DFT results

At the DFT-r2SCAN level, CoCuAuNi2 (P4mm) shows a magnetization M of 0.58 Bohr magnetons per atom. According to HSE12, trigonal K₂BaMnV₂O₈ (P-3m1) (+2% (11-20) biaxial strain) has a magnetization M of 0.36 Bohr magnetons per atom. At the DFT-r2SCAN level, tetragonal PrSCl (P4/nmm) (sheared by +2.4% between the [110] and [001] axes) shows a magnetization M of 0.67 Bohr magnetons per atom. According to MS1, Fe2NiPb (P4/mmm) has a magnetization M of 1.35 Bohr magnetons per atom. At the EV93 level, MnAg3Se4 (I-42m) (spins alternating (101) planes) shows a magnetization M of 0.00 Bohr magnetons per atom. According to DFT (LDA), tetragonal RhNi₂Sn (P4/mmm) (remark: doubtful: the smearing may have much effect on the result) has a magnetization M of 0.00 Bohr magnetons per atom. As measured, BaFeO3 (Pm-3m) has a saturation moment per atom of 0.7 μB (cubic perovskite, powder, in a saturating field, magnetisation). According to optPBE-vdW, cubic BaFeO₃ has a magnetization M of 0.70 Bohr magnetons per atom. According to DFT-HSE06, trigonal CaInVF₆ (P312) (-1% [0001] uniaxial strain) has a magnetization M of 0.22 Bohr magnetons per atom. At the LAK level, tetragonal ScCrO₄ (I4₁/amd) (starting from the I41/amd structure) shows a magnetization M of 0.17 Bohr magnetons per atom. According to DFT-HSE06, hexagonal NbMnAl (P6₃/mmc) (AFM, alternating (0001) planes) has a magnetization M of 0.00 Bohr magnetons per atom. According to N12, FeCo2Pt4Ni (P2/m) (+0.5% biaxial strain in the (100) plane) has a magnetization M of 1.05 Bohr magnetons per atom. According to DFT-r2SCAN, AuCu3-type UAl₃ has a magnetization M of 0.00 Bohr magnetons per atom. According to DFT-HSE06, tetragonal Cd₄MnPd₅ (P4/mmm) (AFM, alternating (100) planes) has a magnetization M of 0.00 Bohr magnetons per atom. At the DFT-HSE06 level, cubic BaSrTiRuO₆ (F-43m) (+4.5% strain along the [111] axis, no transverse cell relaxation) shows a magnetization M of 0.20 Bohr magnetons per atom. At the DFT-HSE06 level, monoclinic CoNb₂O₆ (C2/m) shows a magnetization M of 0.33 Bohr magnetons per atom. At the r2SCAN+rVV10 level, tetragonal MnNiZn₆ (I4/mmm) (at a pressure of 12 GPa) shows a magnetization M of 0.00 Bohr magnetons per atom.